Calculated properties

We ran revTPSS on δ-Ni2Si and found that its unit-cell parameter a is 4.879 Å, its cell length b is 3.701 Å and its length of lattice vector c is 6.997 Å. Experimentally, Ni2Si (Pnma) has a = 5.009 Å (powder, X-ray diffraction, on the paper's own axes).
We ran BLYP on Cs2MgSn3Se8 (P212121) (remark: it relaxed far from the starting structure) and found that its volume per atom is 43 Å3/atom. When Cs2MgSn3Se8 (P212121) is measured, the volume is 33.29 Å³/atom (293 K, diffraction).
When MgCu2-type Al2Gd is calculated with optB88-vdW, the C33 is 158 GPa, the C44 is 54.3 GPa and the C66 is 54.3 GPa. Experimentally, it has a C44 of 64.61 GPa (4 K, measured elastic constants).
When cubic CsSnCl3 (Pm-3m) is calculated with PBEsol, the calculated minimum direct band gap is 0.55 eV. As measured, it has a band gap of 2.83 eV (cubic perovskite, powder, 300 K, UV-visible diffuse reflectance).
When VMg2BiO6 (Pnma, no. 62) is calculated with HSE06, the formation enthalpy is -2.3 eV per atom.
When PbVO5SeF (Pbca, no. 61) (single point on the r2SCAN geometry) is calculated with CAM-B3LYP, the calculated minimum direct band gap is 7.09 eV.
We ran revPBE, Reuss's bound, as under hydrostatic pressure on orthorhombic K2SO4 and found that its K_0 is 16 GPa.
When TiBr2 (P-3m1, no. 164) is calculated with B3LYP (remark: it relaxed far from the starting structure), the calculated E_g is 3.0 eV.
When Sn3HgCs2S8 (P212121, no. 19) is calculated with MS2, the formation enthalpy is -0.7 eV per atom.
We ran HSE06+D3 on L12 Rh3Ta (Pm-3m, no. 221) and found that its formation enthalpy is -0.8 eV per atom.
When CaWO4 (I41/a) is calculated with r²SCAN, the static dielectric constant is 10. Experimentally, it has a static permittivity of 10.7 (powder, microwave permittivity measurement).
We ran HSEsol on Rb2Cu2TiS4 (P42/mcm) and found that its unit-cell parameter a is 5.560 Å and its length of lattice vector c is 13.109 Å. Measurements on it find a = 5.605, c = 13.154 Å (153 K, X-ray diffraction).
When cubic PbCsCl3 is calculated with SCAN, the aggregate shear modulus is 10.6 GPa, the isotropic modulus of elasticity E is 27.9 GPa, the ν (polycrystalline) is 0.315, the C11 is 59.0 GPa, the C12 is 8.3 GPa and the C13 is 8.3 GPa. In experiments on PbCsCl3 (Pm-3m), the shear modulus is 5.67 GPa (cubic perovskite, 323 K, Hill average of single-crystal constants, pulse ultrasonic elastic constants) and the Poisson's ratio is 0.373 (cubic perovskite, 323 K, Hill average of single-crystal constants, pulse ultrasonic elastic constants).
When Sr2SnS3F2 (Pnma) is calculated with PBE, the formation enthalpy is -2.2 eV per atom.
We ran BLYP on α-Co2SiO4 (remark: in its own antiferromagnetic order) and found that its magnetic moment per atom is 0.0 μ_B/atom.
When Mg48Si34O85(OH)62 (Pm) is calculated with r2SCAN+D3, the unit-cell parameter a is 7.190 Å, the cell length b is 9.204 Å, the length of lattice vector c is 43.235 Å and the unit cell parameter beta is 91.16 deg.
When Cu3Ba2NaS5 (C2/m, no. 12) is calculated with SCAN, the unit-cell parameter a is 16.488 Å, the cell length b is 5.500 Å, the length of lattice vector c is 10.379 Å and the unit cell parameter beta is 98.46 deg.
We ran PBEsol on paraelectric SbSI (Pnma, no. 62) and found that its volume per atom is 29 Å3/atom. Experimentally, it has a volume of 29.73 Å³/atom (diffraction).
When KV2O13I3 (Ima2, no. 46) (single point on the r2SCAN geometry) is calculated with DD-r2SCANH with spin-orbit coupling, the calculated minimum direct band gap is 3.43 eV.
When VKO3 (Pbcm, no. 57) is calculated with LDA, the volume per atom is 14 Å3/atom. Experimentally, it has a volume of 15.87 Å³/atom (diffraction).
We ran PBE+D3 on BeLi2F4 (R-3, no. 148) and found that its formation enthalpy is -3.1 eV per atom. Experiment gives BeLi2F4 (R-3) a formation enthalpy of -544.25 kcal/mol (298 K).
We ran vdW-DF3-opt2 on B31 NiSi and found that its K_0 is 172 GPa. As measured, it has a bulk modulus of 165 GPa (powder, 300 K, synchrotron X-ray diffraction in a diamond anvil cell).
When Ti2Yb2O7 (Fd-3m, no. 227) is calculated with BLYP, the unit-cell parameter a is 10.214 Å. Measurements on it find a = 10.03 Å (pyrochlore).
We ran PBE+D3 on CsCl-type CsBr (Pm-3m, no. 221) (remark: without LO-TO splitting) and found that its maximum zone-center phonon frequency (no LO-TO splitting) is 67 cm⁻¹. In the lab, it shows a highest zone-centre phonon of 76.39 cm⁻¹ (measured phonon dispersion).